Simulation summary

Ag6Mn2O7 [P2/c] by PBE+U => a 8.188 Å, length of lattice vector b 5.573 Å, cell parameter along the c axis 10.78 Å, ∠(a, c) of the conventional cell 113.8 °
PbTiO2Se [P4mm] by DFT-PBEsol => ΔH_f -1.81 eV/atom
HgMg3S3Te [Cm] by SevenNet-l3i5 (machine-learned potential) => lowest optical-branch frequency at the BZ center (negative for an imaginary mode) 35.31 cm^-1
Ta3Nb4N7 [I4/mmm], -3% biaxial strain in the (001) plane, other dimensions held by MACE-MPA-0 (machine-learned potential) => elastic strain energy 50.79 meV per atom, direction-averaged in-plane stress σ_ip (positive for tension) -26.49 GPa
BN3Sc2 [P3m1, trigonal] by DFT (LDA) => ΔH_f -1.28 eV/atom
LiF [I4/mmm] by HSE06@PBE => calculated E_g (direct) 9.261 eV; vs measured: LiF (Fm-3m): band gap = 14.2 eV
tetragonal ClOY, lattice fixed to that of PrOCl by TPSS => calculated bandgap energy 5.21 eV
MgO8Sc4Zn [F-43m, cubic] by SevenNet-l3i5 (machine-learned potential) => K_0 141 GPa
MoAl [Cmmm] by revTPSS => electronic DOS in a window of about ±0.2 eV centered on the Fermi energy 0.549 states/eV per atom, average electron speed at the Fermi level 6.203 10⁵ m/s
Al4HfZrC5 [R3m], at 3 GPa by DFT (LDA) => a 3.287 Å, cell parameter along the c axis 40.29 Å, crystal density 5.782 g/cm^3, average nearest-neighbor distance ⟨d_NN⟩ 2.058 Å, minimum first-shell distance around Al 1.919 Å, distance from Al to its farthest first-shell neighbor 2.148 Å
PdSe [P63/mmc] by DFT-PBEsol => crystal density 8.632 g/cm^3, average nearest-neighbor distance ⟨d_NN⟩ 2.618 Å, a 3.821 Å, cell parameter along the c axis 5.642 Å, minimum nearest-neighbour distance for Pd 2.618 Å; vs measured: PdSe (P42/m): density = 7.8 g/cm³
Al2As3Ga [I-4m2, tetragonal] by SevenNet-0 (machine-learned potential) => ΔH_f -0.45 eV/atom
Ag2Fe2B2O7 [Cc] by DFT-r2SCAN => calculated E_CBM − E_VBM over the mesh k-points only (may exceed the true E_g, taken as 0 if below 0.1 eV) 1.38 eV
GeNbSi2Ti2 [P2/m, monoclinic], +3% biaxial strain parallel to (001) by PET-MAD-S 1.6 (machine-learned potential) => elastic strain energy 18.69 meV per atom, direction-averaged in-plane stress σ_ip (positive for tension) 6.411 GPa
ordered In0.5Ga0.5Te [C2/m, monoclinic] by vdW-DF-cx (remark: doubtful) => average electron speed at the Fermi level 8.399 10⁵ m/s
BaBr2F2Pb [R-3m, rhombohedral] by DFT-PBE => ΔH_f -2.14 eV/atom